Computed values

Crystal; Space group; Method; Result; expt.
Be2Ru(CN)6; #71; r2SCAN+rVV10; "theoretical density 1.63 g/cm³; E_compound − E_competing phases 203 meV per atom; crystal binding energy relative to isolated atoms 6.11 eV per atom"; -
PaZrTc2; #225; PBEsol, at 300 K with vibrations; V(300 K) from PBEsol including phonons 18.42 Å³ per atom; -
Li3S; #176; r2SCAN; formation energy per atom -1.02 eV per atom; -
Rb2Au3; #71; r2SCAN+rVV10; "solar-weighted absorptance of a planar surface 57 %; negative of the ratio of the real to the imaginary part of the permittivity at 1064 nm 0.00; power reflection coefficient at 1064 nm 29 %; visible light transmittance of a film 10 nm thick 42 %; reflectivity difference ΔR between polarisations at λ = 1064 nm 36 points"; -
ZnBe4Se5; #119; r2SCAN; mean atomic volume 18.2 Å³ per atom; -
rhombohedral barium titanate; -; r2SCAN; "dh 23.6 pC/N; minimum principal strain per unit electric field along the polar axis 5.4 pC/N; maximum shear piezoelectric coefficient 330.2 pC/N; max. thickness-shear k² 78.5 %"; -
LiZn2BO4; I-42m; r2SCAN; total magnetic moment per atom 0.00 μB/atom; -
Ca2LuSbO6; #14; r2SCAN; formation energy per atom -2.95 eV per atom; -
Ge11Si3; R3; r2SCAN+rVV10; total magnetic moment per atom 0.00 μB/atom; -
gold(I) chloride; #138; vdW-DF-cx; formation energy per atom -0.22 eV per atom; AuCl (I41/amd): formation enthalpy -35 kJ/mol (298 K, thermochemical tables)
inverse perovskite LiSrH3; Pm-3m; PBEsol; mean atomic volume 10.6 Å³ per atom; -
AuAsTe; #29; r2SCAN; mean atomic volume 27.2 Å³ per atom; -